First-principles data

## hexagonal Ti5CuBi3 (P6_3/mcm, hexagonal)
r2SCAN, from the Fermi surface results
average plasma frequency: 2.49 eV

## rhombohedral La2TeBr2 (R-3m, rhombohedral)
r2SCAN+rVV10, from the Fermi surface results
average plasma frequency: 3.03 eV

## orthorhombic Ba4GaSn3 (Pmm2, orthorhombic)
r2SCAN+rVV10, from the Fermi surface results
average plasma frequency: 1.77 eV

## hexagonal ZrAuGa (P-6m2, hexagonal)
r2SCAN, from the Fermi surface results
average plasma frequency: 2.27 eV

## tetragonal Mo5B3 (I4/mcm, tetragonal)
r2SCAN, from the Fermi surface results
average plasma frequency: 5.58 eV

## hexagonal AlGe (P6_3/mmc, hexagonal)
r2SCAN, from the Fermi surface results
average plasma frequency: 6.90 eV

## Zr2Co2Zn (Immm)
r2SCAN+rVV10, from the Fermi surface results
average plasma frequency: 3.22 eV

## orthorhombic Y3HfN4 (Cmmm, orthorhombic)
r2SCAN, from the Fermi surface results
average plasma frequency: 4.90 eV

## Pd2Si (I4/mmm)
r2SCAN, from the Fermi surface results
average plasma frequency: 7.10 eV
observed: Pd2Si (P-62m): plasma energy = 2.8 eV (Drude fit to optical constants)

## WSi (P213)
r2SCAN, from the Fermi surface results
average plasma frequency: 4.11 eV

## orthorhombic Ta3Mo (Immm, orthorhombic)
r2SCAN, from the Fermi surface results
average plasma frequency: 6.44 eV

## orthorhombic Ti2Pd3 (Cmcm, orthorhombic)
r2SCAN, from the Fermi surface results
average plasma frequency: 3.01 eV

## Li2SrAg2 (P4/mmm)
r2SCAN, from the Fermi surface results
average plasma frequency: 5.01 eV

## tetragonal NiRhSn4 (I422, tetragonal)
r2SCAN, from the Fermi surface results
average plasma frequency: 4.64 eV

## Fe2P-type Pt2Ge
r2SCAN, from the Fermi surface results
average plasma frequency: 4.26 eV

## Li2LaTa2O7 (I4/mmm)
r2SCAN, from the Fermi surface results
average plasma frequency: 2.60 eV

## orthorhombic ThTc2Al10 (Cmcm, orthorhombic)
r2SCAN, from the Fermi surface results
average plasma frequency: 2.10 eV

## Sr2Si3 (Cmcm)
r2SCAN, from the Fermi surface results
average plasma frequency: 3.35 eV

## Mo3Se4 (R-3)
r2SCAN, from the Fermi surface results
average plasma frequency: 0.98 eV

## tetragonal BaRuB (P4/nmm, tetragonal)
r2SCAN, from the Fermi surface results
average plasma frequency: 2.51 eV

## cubic Sc4PtAl (F-43m, cubic)
r2SCAN, from the Fermi surface results
average plasma frequency: 1.30 eV

## Cr2B3 (Cmcm)
r2SCAN, from the Fermi surface results
average plasma frequency: 2.31 eV

## tetragonal Lu2CoGa8 (P4/mmm, tetragonal)
r2SCAN, from the Fermi surface results
average plasma frequency: 5.19 eV

## tetragonal ZrAl2Ge (I4/mmm, tetragonal)
r2SCAN+rVV10, from the Fermi surface results
average plasma frequency: 4.53 eV

## cubic TlPb3Se4 (Pm-3m, cubic)
r2SCAN+rVV10, from the Fermi surface results
average plasma frequency: 2.22 eV

## monoclinic Sc2NiGe (P2_1/m, monoclinic)
r2SCAN, from the Fermi surface results
average plasma frequency: 1.85 eV

## GaHf3N2 (P63/mmc)
r2SCAN, from the Fermi surface results
average plasma frequency: 3.12 eV

## rhombohedral Na5Ca2 (R-3m, rhombohedral)
r2SCAN, from the Fermi surface results
average plasma frequency: 4.38 eV

## tetragonal Li2Ca2Ta3O10 (I4/mmm, tetragonal)
r2SCAN, from the Fermi surface results
average plasma frequency: 2.53 eV

## tetragonal HfIr2 (I4_1/amd, tetragonal)
r2SCAN+rVV10, from the Fermi surface results
average plasma frequency: 4.81 eV

## tetragonal Ti2Ag (I4/mmm, tetragonal)
r2SCAN, from the Fermi surface results
average plasma frequency: 3.97 eV

## AgAuZn2 (Fm-3m)
r2SCAN, from the Fermi surface results
average plasma frequency: 9.28 eV